Within r2SCANh, orthorhombic RbNb$_3$O$_6$(TeO$_3$)$_2$ (space group Pbcm) is found to have a formation energy of -2.3 eV per atom.
monoclinic LiBi$_4$Nb$_3$O$_{14}$ (space group C2/c) was studied in r2SCAN+rVV10, where its formation energy equals -2.3 eV per atom.
tetragonal Zr$_4$NbN$_4$ (space group I4/m) was studied in r²SCAN, where its formation energy equals -1.7 eV per atom.
monoclinic BaLaMgRuO$_6$ (space group Cm) was studied in r²SCAN, where its formation energy equals -2.7 eV per atom.
orthorhombic ScNi$_4$P$_3$ (space group Pnma) was studied in r²SCAN, where its formation energy equals -0.9 eV per atom.
cubic MgV$_4$Se$_8$ (space group F$\bar{4}$3m) was studied in r²SCAN, where its formation energy equals -1.0 eV per atom.
Zr5Sb3S (space group P63/mcm) was studied in r²SCAN, where its formation energy equals -1.1 eV per atom.
Within r²SCAN, rhombohedral TiMoN$_2$ (space group R$\bar{3}$m) is found to have a formation energy of -1.1 eV per atom.
trigonal AlSiCN (space group P3m1) was studied in r²SCAN, where its formation energy equals -0.9 eV per atom.
TaMnPd6 (space group P4/mmm) was studied in r²SCAN, where its formation energy equals -0.5 eV per atom.
rhombohedral Al$_2$(CN$_2$)$_3$ (space group R$\bar{3}$c) was studied in HSE, where its formation energy equals -0.4 eV per atom.
Within r2SCAN+rVV10, rhombohedral CaErTe$_2$ (space group R$\bar{3}$m) is found to have a formation energy of -1.7 eV per atom.
Er2Pd3Ga5 (space group Cmc21) was studied in r²SCAN, where its formation energy equals -0.8 eV per atom.
Within HSE, orthorhombic Bi$_2$TiO$_5$ (space group Cmc2$_1$) is found to have a formation energy of -1.9 eV per atom.
Within r²SCAN, hexagonal Hf$_2$CSb (space group P6$_3$/mmc) is found to have a formation energy of -0.8 eV per atom.
Within r²SCAN, orthorhombic LaY$_2$Pd (space group Pnma) is found to have a formation energy of -0.5 eV per atom.
Within r2SCAN+rVV10, Mg7Ga (space group P4/mmm) is found to have a formation energy of 0.0 eV per atom.
tetragonal Sc$_5$SiSe$_4$ (space group I4/m) was studied in r²SCAN, where its formation energy equals -1.7 eV per atom.
Mg2CdS3 (space group Cmc21) was studied in r²SCAN, where its formation energy equals -1.4 eV per atom.
tetragonal Na$_2$BaGeO$_4$ (space group I$\bar{4}$2m) was studied in HSE, where its formation energy equals -2.1 eV per atom.
Y3InSe6 (space group R3) was studied in r²SCAN, where its formation energy equals -1.8 eV per atom.
Ca3Ge2O7 (space group Cmc21) was studied in r²SCAN, where its formation energy equals -2.6 eV per atom.
NiTiTeO6 (space group P42nm) was studied in r2SCAN+U, where its formation energy equals -1.9 eV per atom.
tetragonal Sm$_2$InGe$_2$ (space group P4/mbm) was studied in r2SCAN+rVV10, where its formation energy equals -0.9 eV per atom.
Within r2SCAN+rVV10, Zn3SeS2 (space group Cc) is found to have a formation energy of -0.9 eV per atom.
orthorhombic NbV$_2$B$_4$ (space group Immm) was studied in r²SCAN, where its formation energy equals -0.9 eV per atom.
BiScTe3 (space group R3m) was studied in optB88-vdW, where its formation energy equals -0.7 eV per atom.
Within r²SCAN, tetragonal lithium manganese(III) oxide is found to have a formation energy of -2.2 eV per atom. Experimentally, it has a formation enthalpy of -836.3 kJ/mol, or -2.167 eV per atom.
rhombohedral GaS (gallium(II) sulfide) (space group R$\bar{3}$m) was studied in r2SCAN+rVV10, where its formation energy equals -0.8 eV per atom. In experiments on GaS (hexagonal, P63/mmc), the formation enthalpy is -1.084 eV/atom (298 K).
monoclinic Y$_3$GaTe$_2$ (space group C2/m) was studied in HSE, where its formation energy equals -1.3 eV per atom.
olivine-type Ca$_2$SiSe$_4$ was studied in r²SCAN, where its formation energy equals -1.6 eV per atom.
rhombohedral ordered CdTe$_{0.8}$S$_{0.2}$ (space group R3m) was studied in r²SCAN, where its formation energy equals -0.6 eV per atom.